First-principles data

formula & symmetry & system & theory & remark & ω_max(Γ) [cm^-1] & lab value \\
\hline
wurtzite InSb & P63mc & +1.6% uniaxial strain along [1-100] & PBE & without LO-TO splitting & 165 & unstrained InSb (F-43m): highest zone-centre phonon 184.8 cm⁻¹ \\
NaBiZr2O6 & R3 & - & r2SCAN & without LO-TO splitting & 775 & - \\
Ti₂HfCN₂ & P3m1 & - & PET-OMAD-S (machine-learned potential) & without LO-TO splitting & 652 & - \\
LaV2BiO6 & R32 & - & PET-OMat-S (machine-learned potential) & without LO-TO splitting & 684 & - \\
ordered In₀.₄Ga₀.₆As & R3m & on the lattice of In2Ga3P5 & PET-OMat-S (machine-learned potential) & without LO-TO splitting & 287 & unstrained In0.4Ga0.6As (alloy, F-43m): highest zone-centre phonon 260 cm⁻¹ (far-infrared reflectivity) \\
ordered CdSe₀.₅Te₀.₅ & P3m1 & +1.6% biaxial strain in the (0001) plane, other dimensions held & PBE+D3 & without LO-TO splitting & 168 & - \\
PtNiSi & F-43m & at 15 GPa & PBE & without LO-TO splitting & 306 & - \\
Ge2SSe & - & sheet & WC & without LO-TO splitting & 320 & - \\
cubic ZrO₂ & - & at 12 GPa & PBE & without LO-TO splitting & 585 & ZrO2 (monoclinic, P21/c) at ambient pressure: highest zone-centre phonon 757 cm⁻¹ (highest Raman-active mode, Raman spectroscopy) \\
Al₄PAs₂Sb & P3m1 & - & GFN1-xTB (tight binding) & without LO-TO splitting & 454 & - \\
Sc₂InAlO₆ & R3 & at 4 GPa & PBEsol & without LO-TO splitting & 662 & - \\
SnGeSeTe & R3m & +1% uniaxial strain along [0001] & PBE & without LO-TO splitting & 167 & - \\
In3Al3P2Sb4 & P3m1 & - & PET-MAD-S 1.6 (machine-learned potential) & without LO-TO splitting & 419 & - \\
Al3PAs2 & Imm2 & - & r2SCAN+rVV10 & without LO-TO splitting & 425 & - \\
Mg₂CdWTe₆ & Pmmn & - & PET-OMAD-S (machine-learned potential) & without LO-TO splitting & 279 & - \\
Ga₇P₄As₃ & R3 & +1% biaxial strain in the (0001) plane & PBEsol & without LO-TO splitting & 363 & - \\